First-principles data

Q: What does r2SCAN give for Ta3TiC4 (space group Pm-3m, #221)?
A: The cell volume per atom is 11 Å³/atom.

Task: estimate the PBEsol result for Ca2Pd2Mg (space group Immm, #71).
Answer: cell volume per atom 22 Å³/atom

Q: What does PET-OMAD-S (machine-learned potential) give for Li2AuSn (space group F-43m, #216) (at 4 GPa)?
A: The cell volume per atom is 16 Å³/atom.
In the lab, Li2AuSn (F-43m) at ambient pressure shows a volume of 16.68 Å³/atom (diffraction).

Q: What does r2SCAN give for GaAlN2 (space group R3m)?
A: The cell volume per atom is 11 Å³/atom.